{"compound": "rhombohedral Pb4SnS4Se", "space_group": "No. 166", "system": "-2% biaxial strain in the (0001) plane", "method": "PET-MAD-S 1.6 (machine-learned potential)", "volume [Å³/atom]": 26.4}
{"compound": "rhombohedral H3OI", "space_group": "No. 160", "system": "on the lattice of H3OBr", "method": "HSE06+D3", "theoretical smallest direct gap [eV]": 5.321}
{"compound": "orthorhombic Sr2HfO4", "space_group": "No. 55", "system": "+1.5% biaxial strain in the (001) plane", "method": "r²SCAN", "lowest optical phonon at the zone centre (negative if imaginary) [cm⁻¹]": 59.21}
{"compound": "orthorhombic YBO2Se", "space_group": "No. 36", "method": "r2SCAN+D3(BJ)", "remark": "doubtful", "hole mass (harmonic mean over directions) [m_e]": 0.731}
{"compound": "rhombohedral LuRhH6", "space_group": "No. 166", "method": "PET-OMAD-S (machine-learned potential)", "remark": "without LO-TO splitting", "highest zone-center phonon frequency [cm-1]": 2049}
{"compound": "cubic HfNbCr4", "space_group": "No. 216", "system": "-1.5% biaxial strain in the (110) plane", "method": "PBEsol", "remark": "without LO-TO splitting", "highest zone-center phonon frequency [cm-1]": 409}
{"compound": "r-boron nitride", "space_group": "No. 160", "system": "-1.5% uniaxial strain along [11-20]", "method": "LDA", "theoretical smallest direct gap [eV]": 4.605, "experiment": "BN (hexagonal (h-BN), P63/mmc): smallest direct gap = 6.4 eV (film, 300 K, photocurrent spectroscopy)"}
{"compound": "RuIn3", "space_group": "P42/mnm", "method": "B1WC", "theoretical band gap [eV]": 0.87}
{"compound": "monoclinic CaSnC4N4S4", "space_group": "No. 5", "system": "on the lattice of CaPbC4N4S4", "method": "rev-vdW-DF2", "theoretical band gap [eV]": 2.68}
{"compound": "trigonal In2GaTeSe2", "space_group": "No. 156", "system": "+0.8% uniaxial strain along [11-20]", "method": "HISS", "theoretical band gap [eV]": 1.00}
{"compound": "monoclinic Cu2ZnSiS2Te2", "space_group": "No. 5", "system": "-0.75% biaxial strain in the (001) plane", "method": "r2SCAN+D4+SOC", "theoretical smallest direct gap [eV]": 1.099}
{"compound": "wulfenite (lead molybdate)", "method": "LDA", "remark": "doubtful: it includes the strain energy of another functional's geometry", "formation energy [eV/atom]": -2.08, "experiment": "formation enthalpy = -1051.9 kJ/mol (wulfenite, 298.15 K)"}
{"compound": "B1 tantalum carbide", "system": "+4.5% uniaxial strain along [110]", "method": "r²SCAN", "remark": "doubtful", "electron-phonon coupling constant λ": 1.219, "electrons' mean free path at 300 K [nm]": 2.956, "experiment": "unstrained TaC (Fm-3m): electron–phonon coupling constant = 0.62"}
{"compound": "Sr3N2", "space_group": "C2/m", "method": "HSE06", "volume [Å³/atom]": 21.2}
{"compound": "monoclinic MgAuGaSe3", "space_group": "No. 8", "method": "PBEsol", "formation energy [eV/atom]": -0.57}
{"compound": "trigonal TiRe3S6Te2", "space_group": "No. 156", "method": "rVV10", "theoretical band gap [eV]": 0.00}